ordered Cd$_{0.25}$Zn$_{0.75}$S (P3m1, trigonal), under uniaxial strain of -2.4% in the [1-100] direction
functional: Stillinger-Weber (force field)
mean atomic volume: 21 Å3/atom

magnesium zinc oxide (MgZn$_2$O$_3$) (Cm, monoclinic), under biaxial strain of -0.8% in the (001) plane
functional: LDA
mean atomic volume: 11 Å3/atom

ordered In$_{0.4}$Ga$_{0.6}$P (R3m, rhombohedral)
functional: PBEsol
mean atomic volume: 22 Å3/atom

intermetallic CrCoHgZn (P4mm, tetragonal), pressure: 8 GPa
functional: PBEsol
mean atomic volume: 14 Å3/atom

intermetallic MnPd$_2$ (Pnma, orthorhombic), under uniaxial strain of +1.5% in the [001] direction
functional: PBEsol
mean atomic volume: 14 Å3/atom

GaB$_4$N$_5$ (R3m, rhombohedral), under biaxial strain of +2% in the (10-10) plane
functional: PET-OMat-S (machine-learned potential)
mean atomic volume: 7 Å3/atom

lead calcium ruthenium oxide (PbCaRuO$_4$) (I4mm, tetragonal)
functional: PBEsol
mean atomic volume: 13 Å3/atom

B$_4$NP$_2$As (Amm2, orthorhombic), pressure: 8 GPa
functional: PBE
mean atomic volume: 10 Å3/atom

ordered SnS$_{0.5}$Se$_{0.5}$ (Amm2, orthorhombic), under biaxial strain of -3% in the (001) plane
functional: rev-vdW-DF2
mean atomic volume: 24 Å3/atom

CuCrTiS4 (Imma), +0.5% biaxial strain in the (100) plane
functional: MACE-MPA-0 (machine-learned potential)
mean atomic volume: 18 Å3/atom

ordered Ga$_{0.5}$Al$_{0.5}$Sb (R3m, rhombohedral)
functional: LDA
mean atomic volume: 28 Å3/atom

HfSiO4 (F-43m), +2% biaxial strain in the (001) plane
functional: PBE
mean atomic volume: 24 Å3/atom
expt.: unstrained HfSiO4 (I41/amd): volume = 10.73 Å³/atom (diffraction)

rock-salt TbSe (Fm-3m, cubic)
functional: PBEsol
mean atomic volume: 24 Å3/atom
expt.: volume = 23.65 Å³/atom (diffraction)

hafnium molybdenum oxide (HfMo$_3$O$_8$) (Immm, orthorhombic)
functional: SevenNet-l3i5 (machine-learned potential)
mean atomic volume: 12 Å3/atom

HfSeTe (P-6m2, hexagonal)
functional: LDA
mean atomic volume: 26 Å3/atom

titanium tungsten oxide (TiWO$_5$) (Amm2, orthorhombic)
functional: PBEsol
mean atomic volume: 13 Å3/atom

CrN (I4/mmm)
functional: PBE
mean atomic volume: 9 Å3/atom
expt.: CrN (Fm-3m): volume = 8.92 Å³/atom (diffraction)

yttrium zinc gallium oxide (YZnGaO$_4$) (R3m, rhombohedral), under biaxial strain of +1.6% in the (10-10) plane
functional: PBEsol
mean atomic volume: 12 Å3/atom

BaBiO$_2$Cl (Cmcm, orthorhombic), under biaxial strain of -1% in the (001) plane
functional: LDA
mean atomic volume: 20 Å3/atom

lithium copper chloride (LiCuCl$_2$) (R-3m, rhombohedral), pressure: 6 GPa
functional: PW91
mean atomic volume: 15 Å3/atom

ilmenite-type MgTiO$_3$
functional: PET-OMAD-S+D3(BJ) (machine-learned potential)
mean atomic volume: 10 Å3/atom
expt.: volume = 10.25 Å³/atom (diffraction)

Pu2C3-type Y$_2$C$_3$, under uniaxial strain of -1.5% in the [111] direction
functional: r²SCAN
mean atomic volume: 14 Å3/atom

Cd4SeTe3 (P3m1)
functional: bond-order (force field)
mean atomic volume: 32 Å3/atom

intermetallic Ru$_3$Ir (Pmm2, orthorhombic)
functional: SevenNet-0 (machine-learned potential)
mean atomic volume: 14 Å3/atom

tin oxide (SnO) (Pmn2$_1$, orthorhombic), under uniaxial strain of +1% in the [001] direction
functional: PBEsol+D3(BJ)
remark: doubtful: it relaxed to a cell whose proportions differ from the given one's by over 8%
mean atomic volume: 16 Å3/atom
expt.: unstrained SnO (P4/nmm): volume = 18.13 Å³/atom (296 K, diffraction)

hexagonal close-packed Tl, pressure: 1.5 GPa
functional: SevenNet-l3i5 (machine-learned potential)
mean atomic volume: 30 Å3/atom
expt.: Tl (P63/mmc) at ambient pressure: volume = 28.57 Å³/atom (297 K, diffraction)

AlB2-type YB$_2$
functional: rSCAN
mean atomic volume: 12 Å3/atom
expt.: volume = 11.98 Å³/atom (diffraction)

CsCl-type RbF
functional: PBE
mean atomic volume: 21 Å3/atom
expt.: RbF (Fm-3m): volume = 22.43 Å³/atom (diffraction)

ordered Ge$_{0.25}$Si$_{0.75}$O$_2$ (P321, trigonal), P321-type order, 12% pairs of dissimilar atoms
functional: MACE-MPA-0+D3(BJ) (machine-learned potential)
mean atomic volume: 16 Å3/atom

γ′-Fe$_3$PdN, under biaxial strain of +1.2% in the (001) plane
functional: MACE-MPA-0 (machine-learned potential)
mean atomic volume: 11 Å3/atom

intermetallic WMoCuAl$_5$ (P4/mmm, tetragonal), under biaxial strain of +1.6% in the (001) plane
functional: PBE
mean atomic volume: 15 Å3/atom

Ni3Fe (P2/m)
functional: PBEsol
mean atomic volume: 11 Å3/atom
expt.: Ni3Fe (Pm-3m): volume = 11.14 Å³/atom (diffraction)